Calculated properties

formula	symmetry	system	method	result	expt.
CuSnAl2S5	P3m1	at 4 GPa	LDA	density of states within about 0.2 eV of the Fermi level 0.325 states/eV per atom	-
WO3	#221	-	SevenNet-0 (machine-learned potential)	volume 14 Å³/atom	WO3 (P21/c): volume 13.22 Å³/atom (diffraction)